Calculated properties

With PBEsol, we obtain for L12 Ti3Al (space group Pm-3m) a mean atomic volume of 16 Å^3/atom. Experiment gives Ti3Al (P63/mmc) a volume of 16.72 Å³/atom (300 K, diffraction).
With PBEsol, we obtain for CaCdC2O6 (space group R-3) a mean atomic volume of 12 Å^3/atom.
With PBEsol, we obtain for B1 YSb a mean atomic volume of 29 Å^3/atom. Experimentally, it has a volume of 29.28 Å³/atom (diffraction).
With PBE, we obtain for GaAl2N3 (space group I4/mmm) a mean atomic volume of 9 Å^3/atom.
With PBEsol, we obtain for cristobalite-type BPO4 (-1.5% (100) biaxial strain) a mean atomic volume of 10 Å^3/atom. When unstrained BPO4 (I-4) is measured, the volume is 10.38 Å³/atom (diffraction).
With PBEsol, we obtain for LiZnP (space group F-43m) (P = 12 GPa) a mean atomic volume of 13 Å^3/atom. Experimentally, LiZnP (F-43m) at ambient pressure has a volume of 16.08 Å³/atom (diffraction).
Calculations on ordered Mg0.75Zn0.25O (space group Pm-3m) with PBEsol yield a mean atomic volume of 9 Å^3/atom.
Calculations on ordered Cd0.5Hg0.5Se (space group P-4m2) with PBEsol yield a mean atomic volume of 29 Å^3/atom.
Calculations on body-centered cubic Ta with optB88-vdW yield a mean atomic volume of 18 Å^3/atom. As measured, Ta (Im-3m) has a volume of 18.06 Å³/atom (diffraction).
Calculations on ordered Ga0.75Al0.25As (space group R3m) with GFN1-xTB (tight binding) yield a mean atomic volume of 23 Å^3/atom.
Calculations on TaNbC (space group P3m1) with PET-OMAD-S (machine-learned potential) yield a mean atomic volume of 14 Å^3/atom.
Calculations on CsCl-type MgPd (space group Pm-3m) with r²SCAN yield a mean atomic volume of 16 Å^3/atom. As measured, it has a volume of 15.78 Å³/atom (diffraction).
With PET-OMAD-S (machine-learned potential), we obtain for cubic AlSb a mean atomic volume of 29 Å^3/atom. Experimentally, it has a volume of 28.86 Å³/atom (diffraction).
With PBEsol, we obtain for LaNi2Ge2 (space group I4/mmm) a mean atomic volume of 17 Å^3/atom.
Calculations on CuAu-ordered GaP0.5As0.5 (space group P-4m2) (+2.25% (001) biaxial strain) with r²SCAN yield a mean atomic volume of 22 Å^3/atom.
Calculations on MoHfC2 (space group P-3m1) with LDA yield a mean atomic volume of 11 Å^3/atom.
Calculations on half-Heusler TiNiGe with r²SCAN yield a mean atomic volume of 15 Å^3/atom.
With LDA, we obtain for cubic NbC (P = 6 GPa) a mean atomic volume of 11 Å^3/atom. In experiments on NbC (Fm-3m) at ambient pressure, the volume is 11.16 Å³/atom (diffraction).
With r2SCAN+SOC, we obtain for β1-Cu3Al (space group Fm-3m) a mean atomic volume of 12 Å^3/atom.
Calculations on RuRh (space group R-3m) with PET-OMAD-S (machine-learned potential) yield a mean atomic volume of 13 Å^3/atom.
Calculations on NaCl-type LaS with LDA yield a mean atomic volume of 24 Å^3/atom. In experiments on LaS (Fm-3m), the volume is 25.08 Å³/atom (diffraction).
With PBEsol, we obtain for ceria (CeO2) (space group Fm-3m) a mean atomic volume of 13 Å^3/atom. In the lab, CeO2 (Fm-3m) shows a volume of 13.18 Å³/atom (298 K, diffraction).
With PBEsol, we obtain for Tl (space group P63/mmc) (at 0.5 GPa) a mean atomic volume of 28 Å^3/atom. Experimentally, Tl (P63/mmc) at ambient pressure has a volume of 28.57 Å³/atom (297 K, diffraction).
With EAM (force field), we obtain for AgMo (space group Cmme) a mean atomic volume of 17 Å^3/atom.
With PET-OMAD-S (machine-learned potential), we obtain for MgGeN2 (space group R-3m) (ε_[0001] = -0.8%, uniaxial) a mean atomic volume of 9 Å^3/atom.
Calculations on anti-CdI2-type Ag2F (ε_[1-100] = -1%, uniaxial) with r²SCAN yield a mean atomic volume of 15 Å^3/atom. Experiment gives unstrained Ag2F (P-3m1) a volume of 14.56 Å³/atom (diffraction).
Calculations on B2NAs (space group P-4m2) (ε_[110] = +1.5%, uniaxial) with r²SCAN yield a mean atomic volume of 10 Å^3/atom.
With PET-OMAD-S (machine-learned potential), we obtain for B2 RuAl (space group Pm-3m) (at 10 GPa) a mean atomic volume of 13 Å^3/atom. When RuAl (Pm-3m) at ambient pressure is measured, the volume is 13.39 Å³/atom (diffraction).
Calculations on zinc-blende InP (space group F-43m) with r²SCAN yield a mean atomic volume of 26 Å^3/atom. Experiment gives it a volume of 25.27 Å³/atom (diffraction).
Calculations on RuWMo2 (space group Fm-3m) with PBE yield a mean atomic volume of 16 Å^3/atom.
With EAM (force field), we obtain for TaW (space group P4/nmm) a mean atomic volume of 17 Å^3/atom.
With MACE-MPA-0 (machine-learned potential), we obtain for ZrTaC2 (space group P4/mmm) a mean atomic volume of 12 Å^3/atom.